First-principles data

SiO2 in R-3 was studied in r2SCAN, where its average volume per atom equals 17.1 Å^3/atom. In experiments on SiO2 (P3221), the volume is 12.58 Å³/atom (298 K, diffraction). Within r2SCAN, NaYOs3Si3 in P4/nmm is found to have an average volume per atom of 17.7 Å^3/atom. Within r²SCAN+U+rVV10, Cu5TaO6 in C2/c is found to have an average volume per atom of 11.8 Å^3/atom. Within r2SCAN, Ba3MgAu5 in P-62m is found to have an average volume per atom of 29.0 Å^3/atom. Within r²SCAN+rVV10, Zn2SnSe4 in I-4 is found to have an average volume per atom of 25.1 Å^3/atom. Within r2SCAN, NaMn5Ir4As in P4/nmm is found to have an average volume per atom of 15.2 Å^3/atom. Within r²SCAN+D4, Ti(PO3NH3)(PO4) in P3 is found to have an average volume per atom of 10.9 Å^3/atom. Within LDA, Sr3CuZn2Si3 in Cmcm is found to have an average volume per atom of 22.0 Å^3/atom. Ba2Bi12Te21 in R-3 was studied in r²SCAN+rVV10, where its average volume per atom equals 36.1 Å^3/atom. Within r²SCAN+D4, TaMoSb3S4 in P-1 is found to have an average volume per atom of 23.1 Å^3/atom. ilmenite TiSnO3 was studied in r2SCAN, where its average volume per atom equals 16.1 Å^3/atom. Rb2NaRuBr6 in P2_1/c was studied in r²SCAN+rVV10, where its average volume per atom equals 30.1 Å^3/atom. Within r²SCAN+rVV10, Cs3MgCl5 in I4/mcm is found to have an average volume per atom of 33.8 Å^3/atom. Within r²SCAN+rVV10, PdCu2Be6 in I4_1/amd is found to have an average volume per atom of 9.2 Å^3/atom. CoMnO2 in R-3m was studied in r2SCAN, where its average volume per atom equals 10.1 Å^3/atom. Ni9Be3Si4 in P4/mmm was studied in r2SCAN, where its average volume per atom equals 10.0 Å^3/atom. Within r2SCAN, HfPo2O6 in P4_2/mnm is found to have an average volume per atom of 14.5 Å^3/atom. Within r2SCAN, Zr5Os4 in I-43m is found to have an average volume per atom of 18.2 Å^3/atom. Rb4Nb4SbO6(B2O5)3(BO3) in P1 was studied in r2SCAN, where its average volume per atom equals 14.3 Å^3/atom. Within r2SCAN, HfGaSn in P4/nmm is found to have an average volume per atom of 21.1 Å^3/atom. ZnSBr2 in C2 was studied in r2SCAN, where its average volume per atom equals 31.4 Å^3/atom. Within r²SCANh, Mg23SnN16 in P1 is found to have an average volume per atom of 12.4 Å^3/atom. LiSr7Ta4V4O24 in P1 was studied in r²SCAN+U, where its average volume per atom equals 12.3 Å^3/atom. Rh6CdIn5 in Cmmm was studied in r2SCAN, where its average volume per atom equals 16.4 Å^3/atom. Within r²SCAN+rVV10, Zr15Ag2Hg2Sb in R-3m is found to have an average volume per atom of 21.3 Å^3/atom. As15Te2S16Br15 in P1 was studied in HSE06+D3, where its average volume per atom equals 24.8 Å^3/atom. Within r2SCAN, W4CoSi2 in Cmmm is found to have an average volume per atom of 13.6 Å^3/atom. Within r²SCAN+rVV10, TiNb3S6 in Pmma is found to have an average volume per atom of 17.9 Å^3/atom. Within r²SCANh, CaY2HfSe6 in C2/m is found to have an average volume per atom of 28.6 Å^3/atom. Within r²SCAN+rVV10, AgBiS2 in C2/c is found to have an average volume per atom of 22.3 Å^3/atom. Experimentally, AgBiS2 (P-3m1) has a volume of 22.79 Å³/atom (diffraction). Within r²SCAN+rVV10, GeTeS in P2_1/c is found to have an average volume per atom of 29.8 Å^3/atom. Within r2SCAN, MgP2O6 in C2/c is found to have an average volume per atom of 11.8 Å^3/atom.